First-principles data

According to SevenNet-l3i5 (machine-learned potential), AlFe<sub>2</sub>BiO<sub>6</sub> (P4/mmm) (remark: without LO-TO splitting) has a maximum zone-center phonon frequency (no LO-TO splitting) of 613 cm-1.
According to HSE06+D3(BJ), C5H5Cl3GaN (P21/c) has a computed bandgap energy of 5.34 eV.
At the r2SCAN meta-GGA level, Cd<sub>5</sub>Se<sub>4</sub>Te (R3m) shows an electron band mass of 0.08 m₀.
At the DFT (PBEsol) level, Pd<sub>4</sub>Co<sub>5</sub> (I4/mmm) shows a density of electronic states g(E) within roughly 0.2 eV on either side of the Fermi level of 0.937 states/eV per atom, a degree of spin polarisation around E<sub>F</sub> of -70.54 % and a largest local magnetic moment (spin contribution) of 1.845 μB.
At the r2SCAN meta-GGA level, Sb<sub>2</sub>O<sub>3</sub> (P6<sub>3</sub>mc) (at 12 GPa) shows a mean atomic volume of 12.6 Å³ per atom. When Sb2O3 (Fd-3m) at ambient pressure is measured, the volume is 17.10 Å³/atom (diffraction).
According to DFT-LDA, a sheet of HfZrS2Te2 (+1.5% uniaxial strain in its plane, at right angles to a shortest lattice vector, other dimensions held) has a work function Φ of 5.28 eV.
At the r2SCAN meta-GGA level, AgSc<sub>3</sub>CdMg (I4/mmm) (+2% biaxial strain in the (110) plane, other dimensions held) shows a density of electronic states g(E) within roughly 0.4 eV on either side of the Fermi level of 0.895 states/eV per atom, an E<sub>strained</sub> − E<sub>unstrained</sub> of 7.928 meV/atom and a direction-averaged in-plane stress σ<sub>ip</sub> (positive for tension) of 2.789 GPa.
According to PET-OMat-S (machine-learned potential), RhTl<sub>2</sub>F<sub>6</sub> (Fm-3m) (-1% uniaxial strain along [110]) has a mean atomic volume of 18.5 Å³ per atom.
At the DFT (PBEsol) level, PtBa<sub>4</sub> (Pm-3m) (-0.75% biaxial strain in the (001) plane) shows a mean atomic volume of 47.9 Å³ per atom.
According to DFT-LDA, AuNi<sub>2</sub> (P-3m1) (on the lattice of Rh2Au) has a density of electronic states g(E) within roughly 0.2 eV on either side of the Fermi level of 1.801 states/eV per atom, a ⟨v<sub>F</sub>⟩ of 1.951 10⁵ m/s, a degree of spin polarisation around E<sub>F</sub> of -76.76 % and a largest local magnetic moment (spin contribution) of 0.692 μB.
At the r2SCAN meta-GGA level, Li2Ga2SiS6 (Cc) shows a direction-averaged hole mass m<sub>h</sub> (harmonic mean) of 0.956 m₀.
At the HSE06+D3 level, CO<sub>2</sub> (Pnma) shows an a of 9.186 angstrom, a c of 3.779 angstrom, a density ρ of 1.591 g/cm3 and an average nearest-neighbor distance of 1.162 angstrom. As measured, CO2 (solid, Pa-3) has a density of 1.53 g/cm³.
At the r2SCAN meta-GGA level, CdZn<sub>2</sub>Sn<sub>3</sub>Se<sub>3</sub>Te<sub>3</sub> (P31m) shows a density ρ of 5.637 g/cm3, an average nearest-neighbor distance of 2.638 angstrom, an a of 7.560 angstrom, a c of 7.255 angstrom and a mean bond length between the Sn site and its 4 nearest neighbours of 2.982 angstrom.
At the BEEF-vdW level, OsLu<sub>2</sub>LiO<sub>6</sub> (P2<sub>1</sub>/c) (remark: doubtful: it includes the strain energy of another functional's geometry) shows a heat of formation of -2.46 eV per atom.
At the r2SCAN meta-GGA level, TaPt2Pd (Pmmn) (+1.6% biaxial strain in the (001) plane) shows a distance from Ta to its farthest first-shell neighbor of 2.829 angstrom and an out-of-plane strain normal to (001) of -1.339 %.
According to DFT (PBEsol), CoMnGe (P6<sub>3</sub>/mmc) (-1.5% uniaxial strain along [11-20]) has a computed bandgap energy of 0.00 eV.
According to r2SCAN meta-GGA, In<sub>4</sub>PtIrBa<sub>2</sub> (Amm2) (remark: doubtful) has a density of electronic states g(E) within roughly 0.2 eV on either side of the Fermi level of 0.391 states/eV per atom.
According to DFT (PBEsol), HgCd<sub>5</sub>S<sub>3</sub>Te<sub>3</sub> (Cm) (+0.8% biaxial strain in the (001) plane) has a computed E<sub>g</sub> (direct) of 0.233 eV.
According to r2SCAN meta-GGA, Ge<sub>2</sub>Si<sub>3</sub> (Imma) (-1% biaxial strain in the (010) plane) has a mean atomic volume of 20.7 Å³ per atom.
According to vdW-DF2, In<sub>2</sub>Ba<sub>2</sub>O<sub>5</sub> (C2/m) (remark: doubtful) has a direction-averaged hole mass m<sub>h</sub> (harmonic mean) of 1.170 m₀.
At the r2SCAN+D3(BJ) level, C<sub>2</sub>MgN<sub>2</sub>Se<sub>2</sub> (P2<sub>1</sub>/c) shows a density ρ of 2.875 g/cm3, an average nearest-neighbor distance of 1.471 angstrom, an a of 5.491 angstrom, a b of 3.882 angstrom, a c of 12.70 angstrom and a conventional unit cell angle β of 91.42 deg.
According to r2SCAN meta-GGA, Sn<sub>2</sub>AgPd<sub>3</sub>Sb<sub>6</sub> (R-3) has a density ρ of 8.082 g/cm3, an average nearest-neighbor distance of 2.699 angstrom, an a of 9.350 angstrom, a c of 11.36 angstrom and a mean bond length between the Ag site and its 6 nearest neighbours of 2.810 angstrom.
At the r2SCAN meta-GGA level, AlGaN<sub>2</sub> (C2/m) shows a bulk modulus B<sub>0</sub> of 158 GPa.
According to DFT (PBEsol), Sc<sub>2</sub>MgN (P6<sub>3</sub>/mmc) (+1.5% biaxial strain in the (0001) plane) has a density of electronic states g(E) within roughly 0.2 eV on either side of the Fermi level of 0.987 states/eV per atom, an E<sub>strained</sub> − E<sub>unstrained</sub> of 4.973 meV/atom and a direction-averaged in-plane stress σ<sub>ip</sub> (positive for tension) of 3.152 GPa.
According to GW (G₀W₀@HSE06), sulvanite VCu<sub>3</sub>S<sub>4</sub> has a computed E<sub>g</sub> (direct) of 2.598 eV.
At the PET-OMat-S (machine-learned potential) level, cubic Ti<sub>3</sub>Sb (-2.4% biaxial strain in the (001) plane) shows an E<sub>strained</sub> − E<sub>unstrained</sub> of 12.04 meV/atom and a direction-averaged in-plane stress σ<sub>ip</sub> (positive for tension) of -4.811 GPa.
According to rigid-ion Morse (force field), Li<sub>2</sub>Si<sub>3</sub>O<sub>7</sub> (Pbcm) (-0.8% uniaxial strain along [100]) has an E<sub>strained</sub> − E<sub>unstrained</sub> of 0.194 meV/atom and a σ<sub>uniaxial</sub> (tensile > 0) of -0.656 GPa.
According to HSE06 hybrid DFT, In3GaP3As (Amm2) has a computed bandgap energy of 0.96 eV.
According to r2SCAN meta-GGA, GaMnNO (Pca2<sub>1</sub>) (remark: not the ground state) has an optical absorption threshold at 10 per micron of 3.763 eV, an optical reflectivity at a wavelength of 589 nm of 15.11 %, an imaginary part of the refractive index at 589 nm of 0.138, a 193 nm refractive index of 2.405 and an imaginary part of the refractive index at 193 nm of 1.010.
According to DFT-LDA, Cd<sub>2</sub>AgCu<sub>3</sub>Si<sub>2</sub>S<sub>4</sub>Te<sub>4</sub> (C2) (remark: doubtful: it includes the strain energy of another functional's geometry) has a heat of formation of -0.25 eV per atom.
According to SevenNet-0 (machine-learned potential), CoAu<sub>5</sub> (Cmmm) has a heat of formation of 0.15 eV per atom.
According to DFT (PBEsol), GaCo<sub>2</sub>Ir<sub>2</sub>Mn<sub>2</sub>Si (P-4m2) (+1.5% biaxial strain in the (001) plane) has an a of 4.166 angstrom, a c of 5.737 angstrom, a density ρ of 11.84 g/cm3, an average nearest-neighbor distance of 2.511 angstrom, a shortest Mn–X distance (X in the first shell) of 2.492 angstrom and a distance from Mn to its farthest first-shell neighbor of 2.567 angstrom.